AlSi2O5(OH) (space group P1, no. 1) by r²SCAN+D4 => volume 12.0 Å3/atom
Ba3Ni2OsO9 (space group R3m, no. 160) by r²SCAN+U => volume 13.6 Å3/atom
LiPt (space group Fd-3m, no. 227) by r2SCAN => volume 14.2 Å3/atom; vs expt.: LiPt (P-6m2): volume = 13.62 Å³/atom (diffraction)
B2O3 (space group Cm, no. 8) by HSE06 => volume 12.3 Å3/atom; vs expt.: B2O3 (P3121): volume = 9.05 Å³/atom (diffraction)